Computed values

PBE+D3 gives antifluorite Li₂Te (remark: without LO-TO splitting) a highest-frequency Γ mode without LO–TO splitting of 311 cm^-1.

PET-OMAD-S (machine-learned potential) predicts that ilmenite LiNbO₃ (pressure: 4 GPa) (remark: without LO-TO splitting) has a highest-frequency Γ mode without LO–TO splitting of 766 cm^-1. Experimentally, LiNbO3 (R-3) at ambient pressure has a highest zone-centre phonon of 738 cm⁻¹ (powder, Raman scattering).

PET-OMat-S (machine-learned potential) predicts that orthorhombic Fe₃Pt₄Ni₅ [Amm2] (remark: without LO-TO splitting) has a highest-frequency Γ mode without LO–TO splitting of 240 cm^-1.

MACE-MPA-0 (machine-learned potential) gives trigonal SnSi₃C₂Ge₂ [P3m1] (remark: without LO-TO splitting) a highest-frequency Γ mode without LO–TO splitting of 737 cm^-1.

PET-MAD-S 1.6+D3(BJ) (machine-learned potential) predicts that monoclinic SnSSe [C2/m] (remark: without LO-TO splitting) has a highest-frequency Γ mode without LO–TO splitting of 317 cm^-1.

PET-OMat-S (machine-learned potential) gives monoclinic Ca₂HfPtO₆ [C2/m] (remark: without LO-TO splitting) a highest-frequency Γ mode without LO–TO splitting of 700 cm^-1.

PBE+D3 gives hcp Sr [P6₃/mmc] (remark: without LO-TO splitting) a highest-frequency Γ mode without LO–TO splitting of 89 cm^-1.

PET-OMat-S (machine-learned potential) gives wurtzite InSb (under uniaxial strain of +2.4% in the [1-100] direction) (remark: without LO-TO splitting) a highest-frequency Γ mode without LO–TO splitting of 161 cm^-1. In the lab, unstrained InSb (F-43m) shows a highest zone-centre phonon of 179.5 cm⁻¹ (300 K, THz-TDS and far-FTIR reflectivity).

MACE-MPA-0 (machine-learned potential) predicts that hexagonal SrVS₃ [P6₃/mmc] (remark: without LO-TO splitting) has a highest-frequency Γ mode without LO–TO splitting of 360 cm^-1.

PET-OMat-S (machine-learned potential) predicts that CaMg4Y [P-6m2] (remark: without LO-TO splitting) has a highest-frequency Γ mode without LO–TO splitting of 306 cm^-1.

PET-OMat-S (machine-learned potential) gives tetragonal Fe₄Co₃Ni [P4/mmm] (remark: without LO-TO splitting) a highest-frequency Γ mode without LO–TO splitting of 261 cm^-1.

PET-OMat-S (machine-learned potential) gives Zr4GeSi7 [C2] (remark: without LO-TO splitting) a highest-frequency Γ mode without LO–TO splitting of 341 cm^-1.

MACE-MPA-0 (machine-learned potential) predicts that wurtzite BP (+3% strain along [11-20], no Poisson relaxation) (remark: without LO-TO splitting) has a highest-frequency Γ mode without LO–TO splitting of 498 cm^-1. As measured, unstrained BP (zinc blende, F-43m) has a highest zone-centre phonon of 794 cm⁻¹ (300 K, Raman scattering).

optB86b-vdW predicts that cubic LaAlO3 [Pm-3m] (remark: without LO-TO splitting) has a highest-frequency Γ mode without LO–TO splitting of 671 cm^-1.

SevenNet-l3i5 (machine-learned potential) predicts that rhombohedral AgCrTe₂ [R3m] (biaxial ε_∥ = +1%, (0001) plane) (remark: without LO-TO splitting) has a highest-frequency Γ mode without LO–TO splitting of 193 cm^-1.

DFT-PBEsol gives a 2D sheet of BiSbS₃ (both in-plane lattice constants changed by +1.6%) (remark: without LO-TO splitting) a highest-frequency Γ mode without LO–TO splitting of 264 cm^-1.

GFN1-xTB (tight binding) gives monoclinic Pb₇SSe₃Te₃ [Cm] (remark: without LO-TO splitting) a highest-frequency Γ mode without LO–TO splitting of 240 cm^-1.

GFN1-xTB (tight binding) predicts that hcp Ru [P63/mmc] (remark: without LO-TO splitting) has a highest-frequency Γ mode without LO–TO splitting of 200 cm^-1.

GFN1-xTB (tight binding) gives monoclinic Ga₂Al₂P₃Sb [Pm] (remark: without LO-TO splitting) a highest-frequency Γ mode without LO–TO splitting of 397 cm^-1.

CHGNet 0.3.0 (machine-learned potential) predicts that a 2D sheet of C (remark: without LO-TO splitting) has a highest-frequency Γ mode without LO–TO splitting of 1229 cm^-1.

DFT (LDA) gives trigonal GaAlP₂ [P3m1] (+3% strain along [0001], no Poisson relaxation) (remark: without LO-TO splitting) a highest-frequency Γ mode without LO–TO splitting of 428 cm^-1.

TPSS predicts that cubic ZrN [Fm-3m] (at the lattice parameters of NbN) (remark: without LO-TO splitting) has a highest-frequency Γ mode without LO–TO splitting of 608 cm^-1.

PET-MAD-S 1.6+D3(BJ) (machine-learned potential) predicts that trigonal Si₃As₄ [P31c] (-3.6% biaxial strain in (0001), no Poisson relaxation) (remark: without LO-TO splitting) has a highest-frequency Γ mode without LO–TO splitting of 461 cm^-1.

PET-OMat-S (machine-learned potential) predicts that V2HfCN2 [I4/mmm] (remark: without LO-TO splitting) has a highest-frequency Γ mode without LO–TO splitting of 654 cm^-1.